We ran PBEsol on a 2D sheet of ordered Al0.75Ga0.25Te0.5Se0.25S0.25 and found that its mean distance to the nearest neighbour is 2.495 Å, its height between the outermost atoms is 5.046 Å, its lattice constant a is 3.851 Å, its lattice constant b is 6.672 Å, its mean distance from Al to its 4 nearest neighbours is 2.551 Å and its mean distance from Ga to its 4 nearest neighbours is 2.488 Å.
When Al_Ir in IrTe2 (iridium ditelluride) [C2/m] (biaxial ε∥ = +0.75% on (11-20), 25% Al) is calculated with PBE+D3(BJ), the lattice constant a is 6.874 Å, the lattice constant b is 3.975 Å, the lattice constant c is 5.330 Å, the mean distance from the doped site to its 6 nearest neighbours is 2.760 Å and the change in volume per atom is 1.592 %.
When a (010)-oriented surface of ordered Ge0.5Si0.5O2 [Cmmm] (thickness t = 9.2 Å) is calculated with HSE06@PBE, the theoretical band gap is 3.94 eV.
We ran SevenNet-l3i5 (machine-learned potential) on Bi_Te in wurtzite zinc telluride [P6_3mc] (1 in every 18 substituted) and found that its substitution energy is 1.46 eV.
We ran LDA on neutral V_Se (6-fold site) in Bi2Se [P-3m1] (36-site supercell, μ_Se at the Se-rich limit) and found that its formation energy is 0.87 eV.
When PbSnSTe [Pmmn] is calculated with PBEsol, the volume is 29.4 Å³/atom.
We ran PW91 on BeHg2Zn [P2_1] (remark: doubtful: it includes the strain energy of another functional's geometry) and found that its formation energy is 0.28 eV/atom.
We ran LDA on a (100)-oriented surface of ThCu2Si2 [I4/mmm] (thickness t = 8.2 Å) (remark: doubtful: it includes the strain energy of another functional's geometry) and found that its surface energy is 1.92 J/m2.
When VN (vanadium nitride) [P6_3/mmc] is calculated with PBE, the lattice constant a is 2.751 Å and the lattice constant c is 5.299 Å.
We ran PBE+D3(BJ) on a 2D sheet of Sb2Te3 (antimony(III) telluride) [R-3m] (2 ML) and found that its electron affinity is 4.26 eV.
We ran rev-vdW-DF2 on neutral V_W in NbWSTe3 [P3m1] (24-atom host supercell) and found that its mean outward shift of the defect site's first shell of neighbours is 0.008 Å and its largest shift of a host atom is 0.175 Å.
When rock-salt cadmium sulphide [Fm-3m] is calculated with PBE, the volume is 20.6 Å³/atom. Experimentally, CdS (F-43m) has a volume of 24.81 Å³/atom (diffraction).
We ran r²SCAN on La4Ag8MgIn3 [Pm-3m] and found that its density of states within about 0.4 eV of the Fermi level is 0.505 states/eV per atom.
When diamond cubic silicon is calculated with PBE, the volume is 20.4 Å³/atom. Measurements on it find a volume of 20.02 Å³/atom (diffraction).
When B2NP [Cm] is calculated with PBEsol, the lattice constant a is 10.73 Å, the lattice constant b is 2.874 Å and the lattice constant c is 6.958 Å.
When a (11-20)-oriented surface of ZrNbC2 [R-3m] (thickness t = 9.7 Å) is calculated with PBE, the surface energy is 3.12 J/m2.
We ran PBE on the (010) surface of NiSb2 [Pnnm] (9.5 Å film) and found that its work function is 4.53 eV.
We ran revPBE on black orthorhombic cesium lead triiodide (remark: doubtful: it includes the strain energy of another functional's geometry) and found that its formation energy is -1.10 eV/atom. In experiments on it, the formation enthalpy is -538.9 kJ/mol (solution calorimetry in DMSO).
When a (010)-oriented surface of Al5GaSb6 [Cm] (thickness t = 13.2 Å) is calculated with PBE+D3(BJ), the electron affinity is 3.85 eV.
We ran PW91 on a neutral Zn vacancy in wurtzite ZnO [P63mc] (36-atom cell, Zn-rich) (remark: doubtful: it includes the strain energy of another functional's geometry) and found that its formation energy is 5.80 eV.
We ran AM05 on a (110)-oriented surface of tetrataenite (FeNi) (thickness t = 3.5 Å) and found that its magnetic moment is 1.79 μB/atom.
When CaAgP [P-62m] is calculated with HSEsol (remark: doubtful: the step to a band edge, which was taken from another method's bands, may not hold here), the theoretical band gap is 0.00 eV.
We ran HSE06@PBE on the (11-20) surface of Pb3SSeTe [P3m1] (10.9 Å film) and found that its electron affinity is 3.82 eV.
We ran LDA on a 2D sheet of r-boron nitride [R3m] (2 ML) (remark: doubtful) and found that its electron affinity is 1.68 eV. Experiment gives BN (cubic, F-43m) an electron affinity of -0.3 eV.